crystal, symmetry, case, functional, atomic volume [Å³/atom], measured
W2Ru2Cu3Ni, "Pmmm, No. 47", -, PBEsol, 12.8, -
K3InF6, "I4/m, No. 87", -, r2SCAN, 17.7, K3InF6 (Fd-3): volume = 17.36 Å³/atom (diffraction)
CaCuAsF, "P4/nmm, No. 129", uniaxial strain ε = -1% along [100], r2SCAN, 16.3, -
Y5ScNi2Zn4, "C2/m, No. 12", +2% biaxial strain parallel to (001), PET-OMAD-S (machine-learned potential), 20.6, -
Ta2V3W, "R-3m, No. 166", -2% biaxial strain parallel to (11-20), LDA, 14.6, -
Ta3SnC4, Pm, -, PBEsol, 13.5, -
WTe3, "Cmcm, No. 63", -, BEEF-vdW, 27.2, -
YPt2Ge2, "P4/nmm, No. 129", at 12 GPa, rev-vdW-DF2, 17.3, -
ScU3Cu8Si8, "I4mm, No. 107", +4.5% biaxial strain parallel to (001), r2SCAN, 16.1, -
CaIn2Bi, "P4/mmm, No. 123", -, PET-MAD-S 1.6 (machine-learned potential), 28.0, -
Ca2ScTaO6, "P4/mmm, No. 123", -, PBEsol, 12.8, -
Te2Se, "P63mc, No. 186", uniaxial strain ε = -1.5% along [0001], r²SCAN+D3(BJ), 30.0, -